Computed values

PBEsol gives trigonal BaAg2S2 (P-3m1) ((10-10)-plane biaxial strain: +3%) a volume of 24 Å³ per atom. In experiments on unstrained BaAg2S2 (P-3m1), the volume is 23.97 Å³/atom (diffraction).
PBE predicts that Ti2ZrMoSi4 (C2/m) has a volume of 16 Å³ per atom.
MEAM (force field) predicts that hexagonal MnCo3 (P-6m2) has a volume of 11 Å³ per atom.
PBEsol predicts that tetragonal LiSbHf2O6 (I-42m) (P = 8 GPa) has a volume of 12 Å³ per atom.